DFT results

Q: What does r2SCAN meta-GGA give for CuMnTiS4 (Imma)?
A: The depth of absorption at 30.4 nm by TDDFT is 33.2 nm, the depth of absorption at 58.4 nm by TDDFT is 11.9 nm, the reflectance at 30.4 nm by TDDFT is 0.18 % and the reflectance at 58.4 nm by TDDFT is 15.6 %.

Task: estimate the r2SCAN meta-GGA result for Ti4NbIn3 (P4/mmm).
Answer: volume 18 Å³ per atom

Task: estimate the r2SCAN meta-GGA result for AgGaTeSe (Cc) (temperature: 300).
Answer: lattice thermal conductivity along c at 300 K by the Boltzmann equation in r2SCAN 1.09 W/(m K)

Q: What does r2SCAN meta-GGA give for the A15 Nb3Si (210) surface (Pm-3n)?
A: The surface energy is 2.2 J/m².

Q: What does r²SCAN, from the optical spectrum give for Sc4Bi3Te (Cmmm)?
A: The plasma energy of the free electrons is 3.23 eV.

Task: estimate the r2SCAN meta-GGA result for YIrO4 (P2_1/c).
Answer: energy of formation -2.1 eV per atom

Task: estimate the r2SCAN meta-GGA result for Cu2Cr3TiSe8 (R-3m) (remark: the magnetic order is undecided).
Answer: largest atomic moment 2.88 μB, magnetisation 0.34 T, size of the spin polarisation at Fermi level 54 % and lead of parallel spins over the best other order 1 meV per magnetic atom

Task: estimate the r2SCAN meta-GGA result for PtSO4 (C2/c).
Answer: bulk modulus 27 GPa

Q: What does r2SCAN meta-GGA give for CuPtF6 (P-1)?
A: The calculated band gap is 0.8 eV.

Q: What does isotropic Eliashberg theory in r²SCAN give for Heusler ScCu2Ga?
A: The superconducting temperature by isotropic Eliashberg theory is 0.0 K.

Q: What does r2SCAN meta-GGA give for SrMgSn (Pnma)?
A: The volume is 30 Å³ per atom.
Measurements on it find a volume of 29.35 Å³/atom (diffraction).

Task: estimate the HSE06 hybrid DFT result for BaGeTeO6 (P-6c2).
Answer: calculated band gap 5.0 eV